Computed values

According to PBEsol, B27 titanium monosilicide(100) (9.7 Å film) has a surface energy of 2.60 J/m².
According to HSE06, tetragonal lanthanum vanadate(110) (10.5 Å film) has an ionization potential of 8.17 eV.
Experiment gives bulk In0.5Ga0.5Sb (alloy, F-43m) a band gap of 0.34 eV. At the PBEsol level, ordered In0.5Ga0.5Sb(11-20) (P3m1, trigonal) (6.7 Å film) shows a calculated band gap of 0.46 eV.
At the LAK level, the (10-10) surface of Al6SbP2As3 (P31m) (18.1 Å film) (remark: doubtful: it includes the strain energy of another functional's geometry) shows a surface energy of 0.87 J/m².
At the HSE06 level, a sheet of ScGeBiTe4 (R3m, rhombohedral) (1 layer) (remark: doubtful) shows an electron affinity of 4.81 eV.
According to r2SCAN, the (110) surface of LaH3 (Fm-3m) (7.8 Å film) has a surface energy of 0.75 J/m².
According to PBE+D3(BJ), ScSbSeTe2 (Cm) has a mean spacing of the layers of 9.857 Å.
According to PBE, ordered Si0.5Ge0.25Sn0.25(11-20) (P3m1, trigonal) (6.1 Å film, hydrogen-capped) has an ionization potential of 5.05 eV.
According to PBE, a (110) film of iron monoaluminide (about 8 Å thick, with Ti for the outermost Al) has a mean distance to the nearest neighbour of 2.492 Å, a height between the outermost atoms of 6.215 Å and a distance from a replaced site to the nearest atom of the rest of the film of 2.486 Å.
In experiments on Au (Fm-3m), the volume is 16.96 Å³/atom (diffraction). At the PET-OMat-S (machine-learned potential) level, gold (Fm-3m, cubic) shows a volume of 17.9 Å³ per atom.
According to PET-OMat-S+D3(BJ) (machine-learned potential), a sheet of HfSSe (P-3m1, trigonal) (2 layers) has a cleavage energy of 0.42 J/m².
According to PBEsol, Sb replacing Se (SbSe) in a sheet of Sn2PtS4Se2 (1 in 6) (remark: doubtful: it includes the strain energy of another functional's geometry) has a substitution energy of 1.34 eV.
According to MACE-MPA-0 (machine-learned potential), the (100) surface of SrLaGaO4 (I4mm) (5.8 Å film) has a surface energy of 1.14 J/m².
At the vdW-DF-C09 level, a sheet of LuVS6 (Pm, monoclinic) (2 layers) shows a calculated band gap of 0.00 eV.
At the PBEsol level, ordered K2Se0.5Te0.5(11-20) (R-3m, rhombohedral) (8.3 Å film) shows an ionization potential of 3.80 eV.
At the PBEsol level, ordered InP0.6Sb0.4(100) (Imm2, orthorhombic) (6.5 Å film) shows a surface energy of 0.58 J/m².